Simulation summary

F3NaZn (R3c) by DD-r2SCANH with spin-orbit coupling => calculated band gap 10.15 eV
Si2ON2 (Cmc21) by HSE06 => calculated band gap 6.61 eV
Be2CuInTe4 (I-4) by HSE06 => calculated band gap 1.67 eV
K2PtBr4 (P4/mmm) by HSE06 => calculated band gap 2.81 eV
Al2N5SbZn2 (C2) by r2SCAN => calculated band gap 1.77 eV
CrKS (P4/nmm) by HSE06 => calculated band gap 0.42 eV
CoNaSe2 (P-3m1) by r2SCAN => calculated band gap 0.77 eV
Mn2SeS (Pmmn) by HSE06 => calculated band gap 2.13 eV
CuKS2TeTh (Cmcm) by HSE06 => calculated band gap 2.11 eV
HfNiP (Pnma) by r2SCAN => calculated band gap 0.00 eV
HgO6Sn2Sr (Pmn21) by r2SCAN => calculated band gap 1.23 eV
LaSe2 (P21/c) by HSE06 => calculated band gap 0.67 eV [observed: LaSe2 (P21/c): band gap 1.06 eV (film, optical transmission)]
Sr2CdMoO6 (C2/m) by HSE06 => calculated band gap 3.71 eV
NaZnNb3O9 (R-3) by HSE06 => calculated band gap 4.89 eV
AuF4K (I4/mcm) by r2SCAN+rVV10 => calculated band gap 2.91 eV
MoNNa3O3 (Cm) by HSE06 => calculated band gap 4.98 eV
Ba2EuS6 (C2) by r2SCAN => calculated band gap 0.39 eV
CaP2Pd2 (I4/mmm) by r2SCAN => calculated band gap 0.00 eV [observed: band gap 0 eV (ThCr2Si2 type, a metal, no gap)]
PdRb2Te2 (Immm) by HSE06 => calculated band gap 1.27 eV
PbSn3Te4 (Pm-3m) by HSE06 => calculated band gap 0.28 eV
AgCl5K2Pd (P4/mmm) by HSE06 => calculated band gap 1.80 eV
Ba2BrF5Pb (P4mm) by r2SCAN+rVV10 => calculated band gap 5.00 eV
In2MgO8Si2 (P21/c) by DD-r2SCANH with spin-orbit coupling => calculated band gap 6.81 eV
CaHInSn (P3m1) by HSE06 => calculated band gap 0.53 eV
Al16Li6Pt7 (Fm-3m) by PBEsol => calculated band gap 0.00 eV
IrKSSe (P3m1) by HSE06 => calculated band gap 2.19 eV
Nd2O3S2Ti (Immm) by HSE06 (remark: 4f levels left out) => calculated band gap 1.57 eV
NaTaWO6 (R3) by HSE06 => calculated band gap 3.55 eV
SeO2 (P42/mbc) by HSE06 => calculated band gap 5.06 eV
F2O3Si2 (Cc) by HSE06 => calculated band gap 8.08 eV
AgF3Li2 (P-3m1) by HSE06 => calculated band gap 3.92 eV
CuHfSe5Ta (Cmc21) by HSE06 => calculated band gap 0.00 eV